- CuCdGe2O6 (C2/c): r2SCAN+U Cu-site Vzz 16.3 ×10²¹ V/m², EFG asymmetry parameter η at the Cu site 0.07, magnitude of e²qQ/h at the Cu site 86.7 MHz, highest nuclear quadrupole resonance frequency of copper 43.4 MHz, Cd-site Vzz -5.09 ×10²¹ V/m², EFG asymmetry parameter η at the Cd site 0.60
- Nb4VO12 (P1): r2SCAN+U electron effective mass along c 2.7 m_e, effective mass of electrons normal to the (010) plane 5.8 m_e, electron effective mass along a direction 2° from [100] 14 m_e
- CaPtSn (P-62m): DFT-r2SCAN Ca 3d projected DOS at the Fermi level (states/eV per Ca atom) 0.30, Pt 5d projected DOS at the Fermi level (states/eV per Pt atom) 0.18, Sn 5s projected DOS at the Fermi level (states/eV per Sn atom) 0.021, Sn 5p projected DOS at the Fermi level (states/eV per Sn atom) 0.49
- SnAs (I4mm): r2SCAN+rVV10 (remark: metallic, and in good metals electrons carry most of the heat) Pugh's ratio B/G 1.69, P-wave velocity VP 4.07 km/s, shear sound velocity 2.34 km/s, average sound velocity 2.60 km/s, Debye temperature 266 K, minimum phonon thermal conductivity 0.58 W/m-K [expt.: SnAs (Fm-3m): Debye temperature = 235 K (calorimetric)]